Simulation summary

With optB86b-vdW, we obtain for GaB3N2P2 (Pmm2) (at 8 GPa) (remark: doubtful) a m_h* (harmonic average over directions) of 0.575 m₀. Measurements on WSSe (P3m1) find an optical gap of 1.89 eV (film, 1 layer, 4 K, reflectance contrast and photoluminescence). Calculations on 2H-WSSe (P63mc) (+1.8% shear strain between [0001] and [11-20]) with HSE yield a calculated bandgap of 1.3 eV. With GGA-PBE, we obtain for an ultrathin sheet of aluminum chloride (AlCl3) (biaxial in-plane strain ε = +2%) an avg. NN distance r_NN of 2.362 Å, a thickness excluding van der Waals radii of 2.665 Å, a minimum first-shell coordination distance d_min of Cl of 2.362 Å and a longest Cl bond length in the first coordination shell of 2.362 Å. Calculations on Al2PAs (R3m) (-0.5% [1-100] uniaxial strain) with HSE06@PBE yield a calculated smallest direct gap of 2.978 eV. Calculations on Pt4Zn3Sn3 (P2/m) with LDA (remark: doubtful: it includes the strain energy of another functional's geometry) yield an E_f of -0.4 eV/atom. With MACE-MPA-0 (machine-learned potential), we obtain for BaSrRu2O6 (Imm2) (biaxial ε_∥ = +2.4%, (001) plane) a cell volume per atom of 13 Å³/atom. With GGA-PBE, we obtain for niobium carbide (NbC) (P-6m2) (at the lattice parameters of NbN) a density of states within about 0.2 eV of the Fermi energy of 0.739 states/eV per atom, a mean carrier speed at the Fermi energy of 4.014 10⁵ m/s, an intraband plasma frequency ω_p (isotropic average) of 5.726 eV, an ω_p (basal plane) of 5.754 eV, a bare c-axis plasma frequency ω_p,c of 5.669 eV and a direction-averaged resistivity scaling figure of merit (ρ_0λ) of 6.834 10⁻¹⁶ Ω m². Calculations on hexagonal lithium peroxide (biaxial ε_∥ = -0.75%, (0001) plane) with r²SCAN (remark: doubtful) yield a m_h* (harmonic average over directions) of 3.139 m₀.